First-principles data

Compound, Symmetry, Case, experimental value, Method, Calculated smallest direct gap [eV]
TiO2(B), C2/m, -0.75% uniaxial strain along [010], "unstrained TiO2 (anatase, I41/amd): smallest direct gap = 3.98 eV (experiment quoted from earlier work)", GFN1-xTB (tight binding), 2.138